Calculations on Ra$_{2}$GdWO$_{6}$ [P6$_{3}$/mmc] with DFT-HSE06 yield a computed E$_{gap}$ of 2.11 eV. Calculations on SrGeOSe2 [P212121] with HSE06+D3 yield a computed E$_{gap}$ of 3.42 eV. In experiments on it, the band gap is 3.16 eV (UV-vis diffuse reflectance). Calculations on Mg$_{2}$Ni$_{3}$CoO$_{6}$ [C2/m] with r²SCAN+U yield a computed E$_{gap}$ of 3.24 eV. With DFT-HSE06, we obtain for LiOsO4 [P2/c] a computed E$_{gap}$ of 0.00 eV.